MnCoP [F-43m] was studied in r²SCAN, where its volume per atom equals 13 Å3/atom. Experimentally, MnCoP (Pnma) has a volume of 11.63 Å³/atom (diffraction).